Simulation summary

When SiTeTh (space group I4/mmm) is calculated with r2SCAN, the formation energy is -1.0 eV/atom. When ordered Hf₀.₅Ti₀.₅Si (space group Cmmm) is calculated with PET-MAD-S 1.6 (machine-learned potential), the formation energy is -0.5 eV/atom. When CoGeNiSi (space group Pmm2) is calculated with PBE (remark: doubtful: it includes the strain energy of another functional's geometry), the formation energy is -0.2 eV/atom. We ran PBEsol on half-Heusler GeNiTi (space group F4̄3m) and found that its formation energy is -0.7 eV/atom. When beta-SrSi2 (space group I41/amd) is calculated with revPBE+D3(BJ) (remark: doubtful: it includes the strain energy of another functional's geometry), the formation energy is -0.4 eV/atom. In the lab, it shows a formation enthalpy of -120.9 kJ/mol (298 K, Knudsen effusion mass spectrometry and weight loss). We ran PBE on Ag₄AlMgSc₂ (space group P4/mmm) (superlattice, 1/1 stacking) (remark: doubtful: it includes the strain energy of another functional's geometry) and found that its formation energy is -0.3 eV/atom. When YSc2N3 (space group P-3m1) is calculated with LDA, the formation energy is -2.2 eV/atom. We ran LDA on CoFeNiPd (space group Pmmm) (remark: doubtful: it includes the strain energy of another functional's geometry) and found that its formation energy is 0.0 eV/atom.